B2 Ta3, (100) slab, thickness ≈ 9 Å, Mo substituted for the outermost Ta
functional: DFT (PBE)
computed band gap: 0.00 eV

β-GaAlO3, (001) face, slab thickness = 11.1 Å
functional: DFT (PBE)
computed band gap: 1.90 eV
experimental value: GaAlO3 (alloy, R-3c): band gap 6.45 eV (film, XPS energy-loss onset)